Computed values

Q: What does r²SCAN+U+rVV10 give for Mn2Mg2AsBr5 in Cmmm?
A: The net magnetic moment μ is 0.00 μB/atom.

Task: estimate the r²SCANh result for BeNa2GeO4 in I-4.
Answer: net magnetic moment μ 0.00 μB/atom

Task: estimate the r²SCAN+U result for Mn4O8H3 in P1.
Answer: net magnetic moment μ 0.00 μB/atom

Q: What does r2SCAN give for CoGeSe3 in P42/mcm?
A: The formation energy is -0.30 eV per atom.

Task: estimate the r²SCANh result for RuBeS2 in P3m1.
Answer: net magnetic moment μ 0.00 μB/atom

Q: What does HSE06 give for TaBe2RbCs2O6 in P-3m1?
A: The cell volume per atom is 15.9 Å^3/atom.

Task: estimate the r2SCAN result for Cs2CuO2 in Ibam.
Answer: mass per unit volume 5.22 g cm⁻³, E_hull (compound itself excluded from the hull) 164 meV/atom and cohesive energy per atom 3.19 eV per atom

Task: estimate the RPBE result for YLaGe3 in C2221 (compare: mixture).
Answer: RPBE equilibrium volume 25.18 Å^3/atom and formation energy computed using the RPBE functional -0.728 eV per atom

Q: What does r2SCAN give for ZnK4Te3O12 in R-3m?
A: The formation energy is -1.44 eV per atom.

Q: What does r²SCAN+rVV10 give for VNbP2S6 in C2?
A: The cell volume per atom is 19.6 Å^3/atom.

Task: estimate the r²SCAN+U result for VCrNiO5 in C2/c.
Answer: formation energy -2.06 eV per atom

Q: What does r2SCAN give for SnTl4Te3 in I4/mcm?
A: The mass per unit volume is 8.35 g cm⁻³, the E_hull (compound itself excluded from the hull) is 2 meV/atom and the cohesive energy per atom is 2.64 eV per atom.
In the lab, it shows a density of 8.6 g/cm³ (tetragonal, directly measured).

Task: estimate the RPBE result for quartz-type boron orthophosphate (compare: structure).
Answer: RPBE equilibrium volume 10.37 Å^3/atom and formation energy computed using the RPBE functional -2.070 eV per atom
As measured, it has a volume of 9.48 Å³/atom (diffraction).

Q: What does r²SCAN+D4 give for aluminum fluoride oxide in Pmmn?
A: The mass per unit volume is 3.50 g cm⁻³ and the E_hull (compound itself excluded from the hull) is 74 meV/atom.

Q: What does r2SCAN give for RuHfP in P-62m?
A: The B_0 is 235 GPa.

Q: What does PBE give for RhNi2Te2 in P21/m?
A: The mass per unit volume is 8.54 g cm⁻³, the cohesive energy per atom is 4.18 eV per atom and the DOS at E_F is 0.97 per eV per atom.